According to PBEsol, LiScN2I2 in P21/c has a crystal density of 3.416 g cm⁻³, a mean nearest-neighbor separation of 2.113 Å, an a of 5.190 Å, a unit cell dimension b of 7.802 Å, a c lattice constant of 8.020 Å and a β (conventional cell) of 92.35 degrees.

According to PBEsol, half-Heusler YPtSb (ε_biax = +2% in the (001) plane) has a crystal density of 9.453 g cm⁻³, a mean nearest-neighbor separation of 2.851 Å, a shortest Sb–neighbor distance in the first coordination shell of 2.851 Å, a maximum distance from Sb to its first-shell neighbors of 2.851 Å and a strain perpendicular to the (001) plane of -1.585 %.

According to LDA, GePt3S4 in Pmmm has a crystal density of 8.691 g cm⁻³, a mean nearest-neighbor separation of 2.311 Å, an a of 3.415 Å, a unit cell dimension b of 3.504 Å, a c lattice constant of 12.55 Å and a mean distance between the germanium site and the 4 closest atoms of 2.466 Å.

According to LDA, SrAu5 in P6/mmm has a crystal density of 14.79 g cm⁻³, a mean nearest-neighbor separation of 2.841 Å, an a of 5.535 Å, a c lattice constant of 4.537 Å and a mean distance between the strontium site and the 18 closest atoms of 3.451 Å. Experimentally, it has a = 5.627, c = 4.616 Å (diffraction).